Calculated properties

Al2 Cd1 Nb1 Zr3 (Pmmm)
functional: r²SCAN
volume: 19.5 Å³/atom

beta-barium fluorozirconate
functional: GGA-PBEsol
volume: 14.8 Å³/atom
experiment: volume = 15.02 Å³/atom (293 K, diffraction)